(100)-oriented InScY2N4 surface (space group I4/mmm), thickness t = 11.9 Å | DFT (PBE) | γ_surf 0.9 J m⁻²
AlN (aluminum nitride) (space group Fm-3m), (110) surface, thickness t = 15.7 Å | DFT-LDA | ionisation energy 4.8 eV [measured: AlN (P63mc): ionisation energy = 9.5 eV (air-exposed epitaxial film, unchanged after sputter and anneal, synchrotron ARUPS)]
AgNa3Ge2S6 (space group P1) | DFT (PBEsol) (remark: doubtful: it includes the strain energy of another functional's geometry) | formation energy referenced to the Cmc21 phases of Ag2GeS3 and Na2GeS3 14.25 meV/atom
TiSnBa2O6 (space group P4/mmm) | DFT (PBE) | unit-cell edge length a 4.119 Å | lattice parameter c 8.197 Å | calculated density 6.413 g/cm3 | mean NN distance 2.193 Å | mean interatomic distance between titanium and its 6 nearest neighbouring atoms 2.029 Å
Au2Bi (space group Fd-3m), neutral Bi-on-Au antisite, 24-atom cell | rSCAN (remark: doubtful) | D(E) averaged from about 0.4 eV below to about 0.4 eV above EF 0.348 states/eV per atom
Cu4NaS3O (space group P3m1) | MACE-MPA-0 (machine-learned potential) | volume 16 Å^3/atom
(11-20)-oriented Pb4S2SeTe surface (space group R3m), thickness t = 8.8 Å | r2SCAN meta-GGA (remark: doubtful: it includes the strain energy of another functional's geometry) | γ_surf 0.3 J m⁻²
GaScMgO4 (space group R3m) | HSE06 hybrid DFT | computed widest gap in the density of states around EF 5.169 eV | computed HOMO-LUMO energy gap ΔEHL 5.169 eV
spinel cadmium aluminate (space group Fd-3m), Zn_Cd, site fraction 1/8 | DFT-LDA (remark: doubtful: it includes the strain energy of another functional's geometry) | substitution energy -1.3 eV
WNbSi4 (space group C2/m), Ta substituting for Nb, 1 in 6 | DFT-LDA | D(E) averaged from about 0.4 eV below to about 0.4 eV above EF 0.266 states/eV per atom
Sb4S3Se3, sheet | rVV10 | mean NN distance 2.628 Å | out-of-plane distance between the outermost atoms 10.99 Å | unit-cell edge length a 3.986 Å | lattice parameter b 11.38 Å | mean interatomic distance between antimony and its 3 nearest neighbouring atoms 2.686 Å
wolframite-type manganese molybdate | r2SCAN meta-GGA (remark: not the ground state) | maximum atom-resolved spin moment 4.297 μB
ordered Ta0.5Nb0.5P (space group Imm2), V_P^0 (next to 4 Nb and 2 Ta), 36-atom supercell, referenced to the pure elements | SCAN (remark: doubtful: it includes the strain energy of another functional's geometry) | ΔEf 4.4 eV
NbTa2HfC4 (space group I4/mmm), V_Hf^0, calculated in a cell of 32 atoms | DFT (PBEsol) | mean radial shift ⟨Δr⟩ of the defect's first neighbours (negative if inward) 0.003 Å | maximum host-atom displacement Δr_max 0.086 Å
Sn4Cd2S3Se3 (space group P2/m) | HSE06 hybrid DFT | computed bandgap 0.4 eV
Bi2Sb2S3Te3, Ti_Sb (6-fold site) in a sheet, site fraction 1/4 | r2SCAN meta-GGA | maximum atom-resolved spin moment 0.804 μB
TiO2 (titanium dioxide), slab cut parallel to the (110) plane, ca. 10 Å thick, outermost oxygen exchanged for selenium | DFT-LDA | net magnetization 0.0 μ_B/atom
PtNi5 (space group Pmmm) | DFT-LDA | net magnetization 0.6 μ_B/atom
WC (space group P63mc), (11-20) surface, 9.4 Å film | r2SCAN meta-GGA | computed bandgap 0.0 eV [measured: bulk WC (P-6m2): band gap = 0 eV (a metal, no gap)]
SnNbS2Se2 (space group P3m1), Sb_S (next to 3 Nb), site fraction 1/8 | PBE+D3(BJ) | D(E) averaged from about 0.4 eV below to about 0.4 eV above EF 0.352 states/eV per atom
AsPTe3 (space group C2/m), 2D sheet, 3L | HSE06@PBE | computed minimum vertical band gap 0.853 eV
Sn2S2SeTe (space group P3m1) | optB88-vdW | D(E) averaged from about 0.4 eV below to about 0.4 eV above EF 0.287 states/eV per atom
PtHfSi (space group F-43m), V_Si^0, calculated in a cell of 24 atoms | DFT (PBEsol) | mean radial shift ⟨Δr⟩ of the defect's first neighbours (negative if inward) 0.076 Å | maximum host-atom displacement Δr_max 0.076 Å
Li2ZnSi3 (space group Cm) | WC | D(E) averaged from about 0.4 eV below to about 0.4 eV above EF 0.167 states/eV per atom
ordered Zr0.25Ti0.75O2 (space group Pm), Nb_Ti (site 3 of 3), site fraction 1/6 | optB88-vdW (remark: doubtful: it includes the strain energy of another functional's geometry) | substitution energy 1.7 eV
Sb2Te3 (space group Pnma), sheet, 1 layer | DFT-LDA | orientationally averaged effective hole mass (harmonic average) 0.469 mₑ
SnSi5C6 (space group P31m), Fe_Si (site 2 of 2), site fraction 1/15 | r2SCAN meta-GGA | substitution energy 3.6 eV
alpha-silicon nitride, S_N (site 3 of 4), site fraction 1/16 | DFT (PBEsol) | computed widest gap in the density of states around EF 2.360 eV | computed HOMO-LUMO energy gap ΔEHL 0.407 eV [measured: undoped Si3N4 (P31c): optical gap = 5.6 eV (powder, diffuse reflectance edge)]
Re7B3 (space group P6_3mc), V_B^0, 40-atom cell, B-rich growth conditions | r2SCAN meta-GGA (remark: doubtful: it includes the strain energy of another functional's geometry) | ΔEf 1.1 eV
ordered Sn0.25Si0.75C (space group P3m1), Sb_Si (site 2 of 3), site fraction 1/12 | SCAN (remark: doubtful: it includes the strain energy of another functional's geometry) | substitution energy 4.4 eV
chalcopyrite copper gallium sulfide | PET-OMat-S (machine-learned potential) | volume 19 Å^3/atom [measured: volume = 18.72 Å³/atom (diffraction)]
SrSe2 (space group I4/mcm), V_Sr^0, 24-atom cell, Se-rich growth conditions | SCAN (remark: doubtful: it includes the strain energy of another functional's geometry) | ΔEf 0.9 eV